Calculated properties

Crystal	Space group	System	Theory	Remark	Maximum zone-center phonon frequency (no LO-TO splitting) [1/cm]	measured
anti-CdI2-type Ti2O	P-3m1	-1% uniaxial strain along [1-100]	HISS	without LO-TO splitting	517	-
half-Heusler BiPdSc	#216	-	DFT (r2SCAN)	without LO-TO splitting	193	-
orthorhombic Li₂O	#62	+2.4% (001) biaxial strain, out-of-plane dimension fixed	DFT (r2SCAN)	without LO-TO splitting	665	unstrained Li2O (antifluorite, Fm-3m): highest zone-centre phonon = 520 cm⁻¹ (powder, Raman spectroscopy)
SnGe3C2	P3m1	-	hybrid DFT (HSE06)	without LO-TO splitting	681	-
triclinic GaIn₅As₃PSb₂	#1	biaxially strained by -1.2% in the (010) plane	DFT (r2SCAN)	without LO-TO splitting	309	-
Na2HfWO6	R-3	-	hybrid DFT (HSE06)	without LO-TO splitting	957	-
orthorhombic HfCdO₃	#63	using the CaHfO₃ cell parameters	hybrid DFT (HSE06)	without LO-TO splitting	693	-
eta-Ti₃N₂	-	under 20 GPa pressure	HSE12	without LO-TO splitting	650	-
trigonal Hg₃Cd₃Se₅Te	#156	biaxially strained by -1.5% in the (101̄0) plane	DFT (r2SCAN)	without LO-TO splitting	191	-
In4Al3As2P5	R3m	-	DFT (PBEsol)	without LO-TO splitting	441	-
AgCuGa2Te3S	Cm	-1.5% biaxial strain in the (001) plane	DFT (PBEsol)	without LO-TO splitting	314	-
Hf2S	P63/mmc	-	PET-OMAD-S (machine-learned potential)	without LO-TO splitting	319	-
orthorhombic HgZnAu₄Cd₂Ba₂	#21	-	DFT (PBEsol)	without LO-TO splitting	147	-
SrCuBi	P63/mmc	-	DFT (LDA)	without LO-TO splitting	172	-
tetragonal GaAg₅Ca	#119	-	PET-OMAD-S (machine-learned potential)	without LO-TO splitting	205	-
cubic NiTaSi	#216	biaxially strained by +1% in the (001) plane	hybrid DFT (HSE06)	without LO-TO splitting	319	-